Calculated properties

According to DFT (PBEsol), BiSeI (space group Pnma) has an average volume per atom of 32.0 Å^3/atom. Measurements on BiSeI (Pnma) find a volume of 32.34 Å³/atom (293 K, diffraction). According to PET-OMat-S (machine-learned potential), monoclinic ordered ZrSn0.25Si0.25Ge0.5 (space group #8) has an average volume per atom of 19.8 Å^3/atom. At the DFT (PBEsol) level, trigonal BaCa2MgO8Si2 (space group #147) shows an average volume per atom of 12.3 Å^3/atom. In experiments on it, the volume is 12.38 Å³/atom (diffraction). At the PET-OMAD-S (machine-learned potential) level, Cs2NaVO4 (space group P21/m) shows an average volume per atom of 19.0 Å^3/atom. Measurements on it find a volume of 20.14 Å³/atom (diffraction).